First-principles data

- orthorhombic Al5As8GaIn2 (No. 44): PET-OMat-S (machine-learned potential) volume per atom 25.0 Å³/atom
- orthorhombic I2Sr (No. 62): PET-OMAD-S (machine-learned potential) volume per atom 41.3 Å³/atom [measured: volume = 42.38 Å³/atom (diffraction)]
- GeSi2N4 (Pm): PBEsol volume per atom 11.1 Å³/atom
- tetragonal BCLa (No. 107): PBEsol volume per atom 18.0 Å³/atom